Simulation summary

| formula | space group | case | functional | remark | result | measured |
|---|---|---|---|---|---|---|
| tetragonal W2IrCo | I4/mmm, #139 | - | DFT (PBEsol) | without LO-TO splitting | ω_max(Γ) 237 cm^-1 | - |
| cubic NaMgSb | F-43m, #216 | - | rSCAN | - | electron effective mass 0.12 mₑ | - |
| Cs3K2AgSb2 | R-3m | - | rVV10 | - | ΔEf -0.48 eV per atom | - |
| hexagonal Lu2CS | P6_3/mmc, #194 | same cell size and shape as Sc2CS | hybrid DFT (HSE06) | - | calculated band gap 0.00 eV | - |
| orthorhombic ScNbO4 | Cmc2_1, #36 | - | TM | - | ΔEf -3.03 eV per atom | - |
| pyrite-type GeN2 | Pa-3, #205 | (001)-plane biaxial strain: +1% | DFT (r2SCAN) | - | density ρ 6.431 g/cc; nearest-neighbor distance averaged over all atoms 1.638 Å; shortest Ge–neighbor distance in the first coordination shell 2.001 Å; longest Ge–X distance (X = first-shell neighbor) 2.030 Å; out-of-plane strain ε⊥ for the (001) orientation -0.476 % | - |
| tetragonal Sc2CuAg | P4/mmm, #123 | - | DFT (PBEsol) | doubtful: the cell and its end members may not have kept one structure | excess enthalpy over a mechanical mixture of Pm-3m ScAg and Pm-3m ScCu 24.94 meV atom⁻¹ | - |
| tetragonal TiNb3W2Al2 | I4mm, #107 | - | rMS-RPBEl | - | density of states within about 0.4 eV of the Fermi energy 0.618 states/eV per atom; excess enthalpy over a mechanical mixture of P4/mmm Ti2WAl and P4/mmm Nb2WAl -19.71 meV atom⁻¹ | - |
| tetragonal ZnGaAlO4 | I-4, #82 | - | hybrid DFT (HSE06) | - | calculated band gap 4.50 eV | - |
| PtSi4C4Sn | P3m1 | - | hybrid DFT (HSE06) | - | ΔEf -0.04 eV per atom | - |
| tetragonal MgWPt2 | P4/mmm, #123 | - | SCAN+rVV10 | - | V/N 14.9 Å^3/atom | - |
| tetragonal BaMgBiF | P4/nmm, #129 | (001)-plane biaxial strain: -2% | DFT (PBEsol) | - | E_strain 4.507 meV atom⁻¹; direction-averaged in-plane stress σip (positive for tension) -1.419 GPa | - |
| orthorhombic Co2N | Pnnm, #58 | [001], [100] shear strain component = +3.6% | DFT (PBEsol) | - | density of states within about 0.2 eV of the Fermi energy 0.878 states/eV per atom; E_strain 4.153 meV atom⁻¹; σ_shear 4.196 GPa | - |
| TaPt3 | Pm-3m | - | PET-OMat-S (machine-learned potential) | - | V/N 15.9 Å^3/atom | TaPt3 (Pmmn): volume 15.39 Å³/atom (diffraction) |
| cubic InScCu4 | F-43m, #216 | - | DFT (PBEsol) | - | V/N 14.1 Å^3/atom | - |
| hexagonal ScAlB4 | P6/mmm, #191 | superlattice with 1/1 periodicity | DFT (PBEsol) | - | V/N 9.1 Å^3/atom | - |
| antiperovskite Ca3NSb | - | under 3 GPa pressure | DFT (LDA) | doubtful: the gap is so narrow that the bands may be crossed or inverted | calculated Eg^dir 0.144 eV | - |
| cubic FeSi2 | Fm-3m, #225 | - | MACE-MPA-0 (machine-learned potential) | - | V/N 13.1 Å^3/atom | FeSi2 (P4/mmm): volume 12.47 Å³/atom (diffraction) |
| orthorhombic TiMo2Ni9 | Fmmm, #69 | - | BLYP | doubtful: it includes the strain energy of another functional's geometry | ΔEf -0.17 eV per atom | - |
| Sn4PbS2Se3 | Imm2 | at 2 GPa | PET-OMat-S (machine-learned potential) | - | lowest zone-center optical phonon frequency (negative if imaginary) -63.65 cm^-1 | - |
| monoclinic Y2B2O4SeS | Cm, #8 | - | AK13 | - | calculated Eg^dir 3.890 eV | - |
| tetragonal Ba3Lu2O7 | I4/mmm, #139 | (110)-plane biaxial strain: +1% | r2SCAN+D3(BJ)-ATM | - | calculated band gap 0.00 eV | - |
| Hf2TaRu | P4/mmm | - | hybrid DFT (HSE06) | - | calculated band gap 0.00 eV | - |
| L12 Ni3Co | Pm-3m, #221 | (001)-plane biaxial strain: +1.6% | MEAM (force field) | - | lowest zone-center optical phonon frequency (negative if imaginary) 205.6 cm^-1 | - |
| monoclinic Nb4NiRu | P2/m, #10 | - | SG4 | doubtful: the cell and its end members may not have kept one structure | excess enthalpy over a mechanical mixture of I4/mmm Nb2Ru and I4/mmm Nb2Ni 105.6 meV atom⁻¹ | - |
| Fe2P-type Pd2Ge | - | - | PET-OMAD-S (machine-learned potential) | - | ΔEf -0.59 eV per atom | - |
| orthorhombic Ni2AuCu | Cmmm, #65 | - | DFT (r2SCAN) | - | magnetic moment 0.29 μ_B/atom | - |
| tetragonal La5In | P4/mmm, #123 | - | vdW-DF2 | - | density of states within about 0.2 eV of the Fermi energy 1.726 states/eV per atom | - |
| orthorhombic Ta2IrCo5 | Amm2, #38 | - | rMS-RPBEl | - | density of states within about 0.2 eV of the Fermi energy 0.753 states/eV per atom | - |
| wurtzite GaN | P63mc | - | PBEsol on HSE06 bands + SOC | - | electron mobility averaged over all directions at room temperature 1773 cm²/Vs; in-plane (basal) electron mobility at room temperature 1824 cm²/Vs; c-axis electron mobility at room temperature 1671 cm²/Vs; longitudinal electron mobility (parallel to stress, 300 K) 1824 cm²/Vs; electron mobility μe at room temperature averaged over directions normal to the stress axis 1747 cm²/Vs; hole mobility μh at room temperature (averaged over directions) 63.06 cm²/Vs | electron mobility 0.12 m²/(V s) (hexagonal, 300 K), electron mobility 1250 cm²/(V s) (wurtzite, 298 K), electron mobility 900 cm²/(V s) (hexagonal, 298 K), hole mobility 30 cm²/(V s) (wurtzite, highest value) |
| monoclinic K2Li2TiSe4 | C2/m, #12 | - | DFT (PBEsol) | - | ΔEf -1.19 eV per atom | - |
| orthorhombic Pd8CuAu | Cmmm, #65 | - | optB88-vdW | doubtful: it includes the strain energy of another functional's geometry | excess enthalpy over a mechanical mixture of I4/mmm Pd4Cu and I4/mmm Pd4Au -1.694 meV atom⁻¹ | - |